Calculated properties

formula & space group & system & observed & theory & remark & result \\
\hline
ordered Mg₀.₇₅Cd₀.₂₅Se & P-43m, cubic & neutral Cd on the Mg site, 32-atom cell & - & DFT-HSE06 & - & computed largest Eg near the Fermi energy 2.857 eV; computed E_LUMO − E_HOMO 2.857 eV \\
CsH₆KSi & F-43m, cubic & neutral H self-interstitial, 72-atom cell & - & DD-PBE0 & - & computed largest Eg near the Fermi energy 2.592 eV; computed E_LUMO − E_HOMO 1.837 eV; net spin magnetic moment per cell 1 Bohr magnetons; largest atomic spin magnetic moment 0.043 Bohr magnetons \\
Lu2O2S & P-3m1 & - & optical gap = 4.48 eV (at an unstated temperature, by diffuse reflectance, on a powder) & DFT-HSE06 & - & computed largest Eg near the Fermi energy 4.194 eV; computed E_LUMO − E_HOMO 4.194 eV \\
AlAsB₂P₂ & Cmc2₁, orthorhombic & neutral P vacancy (next to 2 B), 72-atom cell & - & DD-r2SCANH & doubtful & computed largest Eg near the Fermi energy 0.844 eV; computed E_LUMO − E_HOMO 0.844 eV \\